hexagonal calcium fluoride phosphate (Ca5(PO4)3F) [P63/m] by r²SCAN -> formation energy -3.26 eV per atom; vs experiment: formation enthalpy -3.3916 eV/atom (apatite, 298.15 K)
Bi12TiO20 [I23] by B3LYP -> volume 17.2 Å³ per atom; vs experiment: volume 16.09 Å³/atom (293 K, diffraction)
orthorhombic neodymium(III) telluride (Nd2Te3) [Pnma], on the r2SCAN+rVV10 structure by G0W0 from r²SCAN (remark: 4f levels left out) -> calculated least direct gap 0.71 eV; vs experiment: Nd2Te3 (Th3P4 type, I-43d): band gap 0.6 eV
rock salt yttrium antimonide [Fm-3m] by vdW-DF-cx -> formation energy -1.23 eV per atom; vs experiment: formation enthalpy -53 kcal/mol (NaCl type)
A15 Nb3Al [Pm-3n] by rev-vdW-DF2 -> formation energy -0.17 eV per atom; vs experiment: formation enthalpy -77 kJ/mol (powder, 298 K, Knudsen effusion vapour pressure)
orthoferrite SmFeO3 by RPBE (remark: 4f moments left out) -> spin moment of Fe 3.62 μB; vs experiment: ordered moment 3.692 μB (single crystal, for Fe, single-crystal neutron diffraction at 300 K)
MnP-type platinum silicide by rVV10 -> formation energy -0.55 eV per atom; vs experiment: formation enthalpy -0.62 eV/atom (298.15 K)
orthorhombic Cs2CdGe3S8 [P212121] by vdW-DF3-opt2 -> volume 27.6 Å³ per atom; vs experiment: volume 28.32 Å³/atom (293 K, diffraction)